| formula | symmetry | lab value | method | remark | result |
|---|---|---|---|---|---|
| AsS2 | C2/m | - | HSE06+D3(BJ) | - | volume 20.0 A^3/atom |
| Au3MgMnSn | R3m | - | HSE06 | not the ground state | density of electronic states g(E) within roughly 0.4 eV on either side of the Fermi level 0.301 states/eV per atom; spin polarisation in the vicinity of the Fermi level -15.33 %; largest atomic spin magnetic moment 4.577 μ_B |
| CN2OTi4 | P2/m | - | PBEsol | - | ρ(300 K) 17.5 micro-ohm cm |
| Ca2NaOSb | P4/mmm | - | PBEsol | - | reciprocal of the direction-averaged inverse hole effective mass 0.139 m_0; Hill shear modulus 44.99 GPa; Hill-averaged Young's modulus 106.8 GPa; C11 116.4 GPa; C12 36.93 GPa |
| wurtzite InN | - | volume = 15.39 Å³/atom (diffraction) | GFN1-xTB (tight binding) | - | volume 17.4 A^3/atom |
| K3Na4RbS4 | I4mm | - | r²SCAN | - | density 2.224 g cm⁻³; nearest-neighbor distance averaged over all atoms 2.933 angstrom; a 6.516 angstrom; c-axis length 14.87 angstrom; average distance from K to its 9 nearest neighbors 3.426 angstrom; average distance from Rb to its 9 nearest neighbors 3.443 angstrom |
| famatinite-type As4GaIn3 | I-42m | - | TM | doubtful: it includes the strain energy of another functional's geometry | heat of formation -0.20 eV/atom |
| delafossite LaCuO2 | R-3m | volume = 18.10 Å³/atom (diffraction) | PBEsol | - | volume 17.7 A^3/atom |